Pd$_{2}$B (palladium boride) (space group I4/mcm)
functional: r2SCAN
volume: 11.7 Å3/atom
measured: Pd2B (Pnnm): volume 12.47 Å³/atom (diffraction)

V$_{7}$Rh intermetallic (space group I4/mmm), -1% biaxial strain in the (001) plane
functional: MACE-MPA-0 (machine-learned potential)
volume: 13.3 Å3/atom

InBi (space group P4/nmm), +4.5% biaxial strain in the (100) plane
functional: MACE-MPA-0 (machine-learned potential)
volume: 33.4 Å3/atom
measured: unstrained InBi (P4/nmm): volume 29.88 Å³/atom (diffraction)

AsCo$_{2}$PdTe (space group P2$_{1}$/m)
functional: PBEsol
volume: 16.0 Å3/atom

NbMoTi2O8 (space group C222), -4.5% biaxial strain in the (001) plane
functional: PBEsol
remark: doubtful
volume: 11.4 Å3/atom

I$_{7}$Nb$_{3}$Te (space group P3m1), -0.8% uniaxial strain along [11-20]
functional: r²SCAN+D3(BJ)
volume: 32.0 Å3/atom

Ti$_{3}$MoAl$_{2}$ intermetallic (space group Cmmm), -3% biaxial strain in the (100) plane
functional: PBEsol
volume: 15.0 Å3/atom

Cd$_{2}$Sn$_{2}$HgTe$_{5}$ (cadmium tin mercury telluride) (space group P$\bar{1}$), P-1 order with 44% unlike pairs
functional: r2SCAN
volume: 29.6 Å3/atom

ordered Cd$_{0.6}$Zn$_{0.4}$Te (space group Cm), +1.6% biaxial strain in the (100) plane
functional: bond-order (force field)
volume: 31.8 Å3/atom

MnFe$_{3}$Co$_{3}$Pt intermetallic (space group P4mm)
functional: LDA
remark: not the ground state; doubtful
volume: 10.6 Å3/atom

Fe$_{4}$Pt$_{4}$Ni intermetallic (space group I4/mmm), at 16 GPa
functional: PET-OMat-S (machine-learned potential)
volume: 12.2 Å3/atom

NiAs-type BaO, -3% biaxial strain in the (10-10) plane
functional: r²SCAN+D4
volume: 19.7 Å3/atom

Pb2Sn3HgTe6 (space group C2/m)
functional: PBEsol
volume: 31.2 Å3/atom

Mg6SeS2Te3 (space group P31m), -0.5% biaxial strain in the (0001) plane
functional: MACE-MPA-0+D3(BJ) (machine-learned potential)
volume: 28.1 Å3/atom

Nb$_{3}$S$_{4}$Se$_{2}$ (space group P3m1)
functional: rev-vdW-DF2
volume: 20.7 Å3/atom

CH5NS2 (space group Pc), at 4 GPa
functional: LDA
volume: 9.9 Å3/atom

GdNiO$_{2}$ (gadolinium nickel oxide) (space group P4/mmm), at 8 GPa
functional: r2SCAN
volume: 11.4 Å3/atom

O$_{7}$P$_{2}$Pb$_{2}$ (space group C2/m)
functional: MACE-MPA-0 (machine-learned potential)
volume: 15.7 Å3/atom
measured: O7P2Pb2 (P-1): volume 13.86 Å³/atom (diffraction)

cubic HfO$_{3}$Sr (space group Pm$\bar{3}$m), started as Pmmm
functional: SevenNet-0 (machine-learned potential)
volume: 14.2 Å3/atom

Mg$_{2}$AlO$_{4}$ (magnesium aluminum oxide) (space group I4/mmm)
functional: MACE-MPA-0 (machine-learned potential)
volume: 10.2 Å3/atom

ScWF$_{6}$ (scandium tungsten fluoride) (space group Fm$\bar{3}$m)
functional: WC
volume: 16.4 Å3/atom

RhCo2Ni (space group Pmm2), +1.5% biaxial strain in the (001) plane
functional: MACE-MPA-0 (machine-learned potential)
volume: 12.1 Å3/atom

BeHg4Se3S2 (space group Imm2), at 2 GPa
functional: SG4
volume: 24.0 Å3/atom

FeN3O3Br (space group P63mc), at 3 GPa
functional: HSE06+D3
volume: 15.4 Å3/atom

ZrTiS4 (space group P2/m), -1.5% biaxial strain in the (100) plane
functional: rev-vdW-DF2
volume: 20.2 Å3/atom

Pb$_{3}$ZnS$_{4}$ (lead zinc sulfide) (space group P4/mmm)
functional: r2SCAN
volume: 24.7 Å3/atom

ordered Ga$_{0.5}$In$_{1.5}$NSb (space group Pm)
functional: r²SCAN+rVV10
volume: 20.9 Å3/atom

CS$_{2}$ (space group Cmce), at 4 GPa
functional: rVV10
volume: 19.8 Å3/atom

CrV$_{3}$P$_{4}$ (chromium vanadium phosphide) (space group Pm), -1% biaxial strain in the (001) plane
functional: PBEsol
volume: 12.5 Å3/atom

Ti2Ta5 (space group R-3m), +1% uniaxial strain along [11-20]
functional: r2SCAN
volume: 17.8 Å3/atom

CdI2-type SiS2 (space group P-3m1), at 2 GPa
functional: rev-vdW-DF2
volume: 17.3 Å3/atom
measured: SiS2 (I-42d) at ambient pressure: volume 21.34 Å³/atom (diffraction)

VTiSi4 (space group F222), +3% biaxial strain in the (001) plane
functional: PBEsol
volume: 13.7 Å3/atom